With DFT (PBEsol), we obtain for Au8Sn3 [C2/m, no. 12] a volume per atom of 19 Å^3/atom.
With r2SCAN+SOC, we obtain for Hf2Cu2GeSiAs2 [P-4m2, no. 115] a volume per atom of 16 Å^3/atom.
Calculations on Cu3Se2 [R32, no. 155] (under an applied pressure of 4 GPa) with HISS yield a volume per atom of 16 Å^3/atom. Experimentally, Cu3Se2 (P-421m) at ambient pressure has a volume of 17.56 Å³/atom (diffraction).
With r2SCAN meta-GGA, we obtain for YSbCu2Te4 [P2/m] a volume per atom of 29 Å^3/atom.
Calculations on Pt2Ni3CuAl6 [Amm2] with r2SCAN meta-GGA yield a volume per atom of 13 Å^3/atom.
With DFT (PBEsol), we obtain for CoAu5 [P4/mmm, no. 123] a volume per atom of 16 Å^3/atom.
With PBEsol+D3, we obtain for CdS [P63mc] a volume per atom of 24 Å^3/atom. In the lab, CdS (F-43m) shows a volume of 24.81 Å³/atom (diffraction).
Calculations on Ba9Ge4O [I4/m] with HSE06 hybrid DFT yield a volume per atom of 36 Å^3/atom.
Calculations on Bi4SSeTe4 [R3m, no. 160] (uniaxial strain ε = -1% along [11-20]) with rev-vdW-DF2 yield a volume per atom of 32 Å^3/atom.
With MACE-MPA-0 (machine-learned potential), we obtain for ScAgS2 [P3m1, no. 156] a volume per atom of 21 Å^3/atom.
With r2SCAN meta-GGA, we obtain for Sb4GaAs5 [I-4, no. 82] a volume per atom of 28 Å^3/atom.
Calculations on Li2SnGeSe4 [I-42m, no. 121] with HSE06 hybrid DFT yield a volume per atom of 23 Å^3/atom.
With r2SCAN+rVV10, we obtain for ScCoBC [Pmc2_1, no. 26] a volume per atom of 11 Å^3/atom.
Calculations on In3Al4P4As3 [R3m, no. 160] (under an applied pressure of 1.5 GPa) with HSE06 hybrid DFT yield a volume per atom of 23 Å^3/atom.
Calculations on B20 PtAl [P213] with r2SCAN meta-GGA yield a volume per atom of 15 Å^3/atom.
Calculations on Zr2Te [P6_3/mmc, no. 194] with HSE06 hybrid DFT yield a volume per atom of 24 Å^3/atom.